Calculated properties

Fe₃Co₃Mg₂C₂ (space group P4mm) / r2SCAN / density of states within about 0.2 eV of the Fermi level 0.689 states/eV per atom / spin polarisation near the Fermi level -17.86 % / largest spin moment on one atom 2.328 μB
SrNi₂Ge₂ (space group I4/mmm) / PBEsol / resistivity times mean free path, ρλ (along c) 12.26 10⁻¹⁶ Ω m²
FeCo (space group Pm-3m), on the lattice of TiCo / PET-OMat-S (machine-learned potential) / bulk modulus 138 GPa [experiment: unstrained FeCo (Pm-3m): bulk modulus = 188 GPa (300 K)]
Ba₂ZrTiO₆ (space group Pmm2) / MACE-MPA-0 (machine-learned potential) / volume 15 Å³ per atom
WMoTe₄ (space group P3̄m1) / HSE06@PBE / calculated smallest direct gap 1.341 eV
wurtzite cadmium(II) telluride (space group P6₃mc), -0.8% (0001) biaxial strain / HSE06@PBE / calculated band gap 1.5 eV [experiment: CdTe (P63mc): band gap = 1.47 eV (film, UV-Vis absorption)]
Cr₂CO (space group P6̄m2) / MS2 (remark: doubtful) / density of states within about 0.2 eV of the Fermi level 0.750 states/eV per atom / mean Fermi velocity 3.602 10⁵ m/s
Mg₂Cd₂Se₃Te (space group Cm), +2.4% biaxial strain parallel to (001), zero out-of-plane strain / HSE06@PBE / calculated band gap 1.6 eV
Ga₃AlO₆ (space group Cm), +2% strain along [010], no Poisson relaxation / PBEsol / mean distance to the nearest neighbour 1.864 Å / shortest distance from Al to its first shell of neighbours 1.876 Å / longest distance from Al to its first shell of neighbours 2.052 Å
PtNi2GeSi2 (space group Pmm2) / PET-OMat-S (machine-learned potential) / bulk modulus 155 GPa
wurtzite AlSb (space group P63mc), +3% shear strain between [1-100] and [0001] / PBEsol (remark: doubtful) / mean electronic relative permittivity 11.77 [experiment: unstrained AlSb (F-43m): electronic permittivity = 10.24 (300 K)]
GeSiC2 (space group P3m1), +2% biaxial strain in the (0001) plane / GFN1-xTB (tight binding) / energy relative to the unstrained cell 12.50 meV/atom / mean in-plane stress, positive in tension 8.220 GPa
Pb₄S₂SeTe (space group P2/m) / PBE / lattice constant a 7.594 Å / lattice constant b 4.385 Å / lattice constant c 7.598 Å / density 7.653 g/cm³ / mean distance to the nearest neighbour 3.050 Å / β of the conventional cell 109.5 °
gallium mononitride (GaN), +1.6% (101̄0) biaxial strain / HSE06@PBE / calculated band gap 2.6 eV [experiment: unstrained GaN (P63mc): band gap = 3.39 eV (bulk)]
Zr₃TiN₂ (space group Pm) / LDA / density of states within about 0.4 eV of the Fermi level 0.531 states/eV per atom / energy relative to the Amm2 order 0.000 meV/atom
LaLuTa₂O₈ (space group P2) / mBJ (remark: doubtful) / mean electron effective mass 5.44 electron masses